Calculated properties

At the r²SCAN level, the Sr-Sn-Bi compound SrSn₂Bi₂ (space group R3̄m, No. 166) shows a net spin moment of 0.00 μB/atom.
At the r2SCAN+rVV10 level, Ga2BiAs (space group P-4m2) shows a ρ_calc of 6.57 g cm⁻³, an energy relative to competing phases of 68 meV atom⁻¹, a cohesive energy of 3.07 eV atom⁻¹ and a DOS at the Fermi level of 0.01 per eV per atom.
At the r²SCAN level, the Li-Cu-Zn-Al compound LiCu₉Zn₇Al₂ (space group R3m, No. 160) shows a ρ_calc of 7.59 g cm⁻³, an energy relative to competing phases of 33 meV atom⁻¹, a cohesive energy of 2.99 eV atom⁻¹ and a DOS at the Fermi level of 0.23 per eV per atom.
According to GGA-PBE, Sr₂BeMoN₄ (strontium beryllium molybdenum nitride) (space group I4̄, No. 82) has a volume per atom of 14.5 A^3/atom.
According to r²SCAN, AuCl (space group I41/amd) has an ion-clamped dielectric constant passed to AMSET of 5.0, an electron deformation potential of 2.4 eV, a peak n-type ZT at 300 K with an assumed lattice thermal conductivity of 0.22, a μe (AMSET, 300 K, second-best axis) of 545 cm²/Vs, a Fröhlich scattering fraction for electrons in the impurity-free crystal at 300 K of 92 % and an electrical conductivity at an electron concentration of 10¹⁹ cm⁻³ and 300 K (AMSET) of 365 S/cm.
According to r2SCAN, of the electrons alone, at long wavelengths, PbBi₂S₄ (lead bismuth sulfide) (space group R3̄m, No. 166) has an optical refractive index of 3.356 and a n_max − n_min of 0.861.
In experiments on AuAl2 (Fm-3m), the volume is 18.00 Å³/atom (diffraction). At the PBEsol, at 300 K with vibrations level, purple plague (AuAl2) (space group Fm-3m) shows a finite-temperature volume V at 300 K (DFT-PBEsol, vibrations included) of 18.23 A^3/atom.
At the r²SCAN level, CaSiF₆ (space group R3̄, No. 148) shows an electronic dielectric constant of 1.89, a lowest zone-center optical phonon frequency of 93 cm^-1 and a top of the phonon spectrum at Γ with the LO–TO correction applied of 838 cm^-1.
Measurements on Cd(SCN)2 (phase not stated) find a formation enthalpy of 12.43 kcal/mol (298 K). According to r²SCAN, Cd(SCN)2 (space group C2/m) has an enthalpy of formation of 0.06 eV atom⁻¹.
According to PET-OMat, quasi-harmonic to first order, on a structure that the potential relaxed and DFT didn't, Li2FeIO6 (space group R-3) has an average linear thermal expansion coefficient at 300 K (machine-learning potential) of 13.0 ppm/K, a Grüneisen γ (300 K, ML potential) of 1.45, a thermal pressure coefficient αK_T at 300 K (MLIP) of 4.40 MPa/K, a linear thermal expansion coefficient along the a axis at 300 K from a machine-learning potential of 30.0 ppm/K, a linear thermal expansion coefficient along the b axis at 300 K from a machine-learned potential of 30.0 ppm/K and an axial thermal expansivity (1/c)(dc/dT) at 300 K from an ML potential of -21.1 ppm/K.
According to r2SCAN+rVV10, Lu₄Nb₃VO₁₆ (lutetium niobium vanadium oxide) (space group P1, No. 1) has a volume per atom of 11.6 A^3/atom.
According to r²SCAN, SrPtSb (strontium platinum antimonide) (space group P6̄m2, No. 187) has a ratio of the second-largest to the largest principal plasma energy of 1.
According to r2SCAN+rVV10, WO2F2 (space group Fmm2) (remark: without LO-TO splitting) has a highest optical phonon frequency at Γ of 820 cm^-1.
At the r2SCAN+U level, MgMn₂F₆ (magnesium manganese fluoride) (space group R3̄, No. 148) shows a ρ_calc of 3.05 g cm⁻³.
According to r2SCAN+rVV10, K₂HgF₂ (potassium mercury fluoride) (space group I4/mmm, No. 139) has an enthalpy of formation of -2.25 eV atom⁻¹.
According to GW (G₀W₀@r2SCAN), NaNbWO6 (space group R3) (start: r²SCAN) has a calculated band gap of 3.98 eV.
According to r²SCAN, CaRh₂P₂ (calcium rhodium phosphide) (space group I4/mmm, No. 139) has a plasma energy ħω_p (r2SCAN) of 2.95 eV, a line resistivity at 8 nm linewidth and 300 K (square cross-section, r2SCAN) of 54.0 micro-ohm cm, a phonon-limited resistivity at 77 K from the Ziman formula (r2SCAN) of 6.82 micro-ohm cm, a r2SCAN phonon-limited TCR at 300 K of 0.40 % per K, a τ_Drude (300 K, r2SCAN) of 8.9 fs and a ratio of the resistivity along the least conductive direction to that along the most conductive of 2.74.
According to r²SCAN, Na₃Pd₄As₄ (sodium palladium arsenide) (space group Pmmm, No. 47) has a volume per atom of 19.7 A^3/atom.
At the r²SCAN level, Be₂B₂O₃ (space group I4₁/amd, No. 141) shows a ρ_calc of 3.01 g cm⁻³, an energy relative to competing phases of 408 meV atom⁻¹ and a cohesive energy of 6.01 eV atom⁻¹.
In experiments on NaSbTe2 (cubic, Fm-3m), the density is 5.24 g/cm³ (X-ray density, metastable, quenched). According to r2SCAN+rVV10, NaSbTe₂ (space group R3̄m, No. 166) has a ρ_calc of 5.36 g cm⁻³, an energy relative to competing phases of -30 meV atom⁻¹ and a cohesive energy of 2.77 eV atom⁻¹.
At the an independent-particle absorption spectrum (r2SCAN, shifted to HSE06's gap) level, LaAgSe₂ (lanthanum silver selenide) (space group P2₁/c, No. 14) (gap: HSE06, wavelength: 589, thickness: 500) shows a calculated absorption onset relative to the band gap of 0.08 eV, a spread in the absorption edge across light polarizations of 0.67 eV, an α at λ = 589 nm of 2.50 per μm, a photovoltaic efficiency limit for an absorber thickness of 500 nm of 23.5 %, a n(589 nm) of 3.24 and a birefringence (λ = 589 nm) of 0.163.
At the r2SCAN+rVV10 level, MgAl₂Te₄ (magnesium aluminum telluride) (space group I4̄, No. 82) shows a volume per atom of 32.2 A^3/atom.
At the r²SCAN level, Sr₂CoH₄ (strontium cobalt hydride) (space group I4/mmm, No. 139) shows a volume per atom of 14.4 A^3/atom.
According to r²SCAN, LiLaSb2 (space group P4/nmm) has a volume per atom of 26.9 A^3/atom.